formula, space group, functional, remark, heat of formation [eV per atom], observed
Ge2Ga2S5, "P-3m1, No. 164", MS2, doubtful: it includes the strain energy of another functional's geometry, -0.41, -
KNaGa2O4, P-1, r2SCAN+rVV10, doubtful: it includes the strain energy of another functional's geometry, -2.03, -
TiTaAl6, Cmmm, GGA-PBEsol, -, -0.37, -
Ti2SiGe, Pmmm, MACE-MPA-0 (machine-learned potential), -, -0.49, -
WTiSe2Te2, "P-6m2, No. 187", PBE+D3(BJ), -, -0.51, -
Na3Cr2CoO6, "C2/m, No. 12", PBE+U, -, -2.03, -
Mg10AlBi, "C2, No. 5", PBE+D3(BJ), -, -0.01, -
NaGe5, "P-421m, No. 113", GGA-PBEsol, -, 0.01, -
Mg3Ag, P63/mmc, PET-MAD-S 1.6 (machine-learned potential), -, -0.10, -
Pr2Ni3Sn6, "I4mm, No. 107", GGA-PBE, -, -0.45, -
YTaO4, P-4m2, r²SCAN, doubtful: it includes the strain energy of another functional's geometry, -3.33, "YTaO4 (M' monoclinic, P2/c): formation enthalpy = -2067 kJ/mol (powder, 298 K, oxide melt solution calorimetry with literature oxide enthalpies)"
CdBe4SSe4, Imm2, PET-OMat-S (machine-learned potential), -, -0.76, -
MnTaC2, "Amm2, No. 38", PET-OMat-S (machine-learned potential), -, 0.47, -
Ga5Sb4As, "I-4m2, No. 119", GGA-PBE, -, -0.18, -
AuInI4, "R-3m, No. 166", r²SCAN, doubtful: it includes the strain energy of another functional's geometry, -0.36, -
Sn2STe, "P4/mmm, No. 123", SevenNet-l3i5 (machine-learned potential), -, -0.28, -